Calculated properties

* Ti$_2$Se$_3$ (space group R-3c), (0001) in-plane biaxial strain of +1%, no out-of-plane cell relaxation: HSE06 hybrid DFT strain-induced change in total energy 1.795 meV/atom, average in-plane normal stress (+ tensile, − compressive) 1.368 GPa
* AlIn$_3$P$_2$AsSb (space group P1): PET-OMat-S (machine-learned potential) formation energy -0.2 eV per atom
* YAgAuIn (space group I-4m2): r2SCAN+rVV10 (remark: doubtful: it includes the strain energy of another functional's geometry) E$_{mix}$ (ref. YAg$_2$In and YAu$_2$In, both Fm-3m) -12.99 meV/atom
* InAl$_4$P$_3$As$_2$ (space group Imm2), -1.2% equibiaxial strain in (001): GFN1-xTB (tight binding) (remark: without LO-TO splitting) highest Γ-point phonon frequency 420 cm⁻¹
* Hf4CuZnN2 (space group P-6m2): r2SCAN meta-GGA formation energy -1.0 eV per atom
* Sr$_2$LaCu (space group P4mm): HSE06 hybrid DFT computed bandgap 0.0 eV
* FeB-type ZrSi: r2SCAN meta-GGA D$_{calc}$ 5.609 g/cc, average nearest-neighbor distance 2.601 angstrom, a-axis lattice constant 7.007 angstrom, unit-cell parameter b 3.794 angstrom, c-axis lattice parameter 5.314 angstrom, minimum Zr–neighbor distance d$_{min}$ 2.739 angstrom; vs expt.: density 5.56 g/cm³ (B27 orthorhombic), a = 6.968, b = 3.778, c = 5.291 Å (diffraction, on the paper's own axes)
* IrPt$_2$ (space group C2/m): HSE06 hybrid DFT density of states within about 0.4 eV of the Fermi energy 1.035 states/eV per atom
* HfMoGe$_4$ (space group C2/m): HISS density of states within about 0.2 eV of the Fermi energy 0.236 states/eV per atom
* Sr2AsI (space group R-3m), +1.5% uniaxial strain along [1-100]: HSE06 hybrid DFT a-axis lattice constant 4.666 angstrom, c-axis lattice parameter 23.49 angstrom, D$_{calc}$ 4.278 g/cc, average nearest-neighbor distance 3.209 angstrom, shortest center-to-vertex distance in the I coordination polyhedron 3.572 angstrom, longest I bond length in the first coordination shell 3.597 angstrom
* CdSb2S4 (space group C2/m): r2SCAN+D3(BJ) m$_e$* 0.34 m_e
* B$_3$N$_2$P (space group Imm2): PET-MAD-S 1.6 (machine-learned potential) min. optical phonon freq. at Γ (imag. as negative) 403.7 cm⁻¹, orientation-averaged phonon thermal conductivity at 300 K 129.6 W/m-K, average lattice thermal conductivity of the isotopically pure crystal at 300 K 143.3 W/m-K
* Mg5ZnS2Te4 (space group P3m1): r2SCAN meta-GGA computed bandgap 2.2 eV
* Ti$_2$ZnGa (space group P4/mmm): DFT-LDA formation energy -0.4 eV per atom
* CsRbZn2As2 (space group P-3m1): r2SCAN meta-GGA orientation-averaged phonon thermal conductivity at 300 K 2.543 W/m-K, 300 K lattice thermal conductivity (LTC) transverse to the c axis 3.278 W/m-K, lattice thermal conductivity κ$_L$ along c at 300 K 1.074 W/m-K, average lattice thermal conductivity of the isotopically pure crystal at 300 K 2.591 W/m-K
* Sr2Cr3As2O2 (space group I-4m2), -3% biaxial strain in the (001) plane: GGA-PBEsol (remark: without LO-TO splitting) highest Γ-point phonon frequency 610 cm⁻¹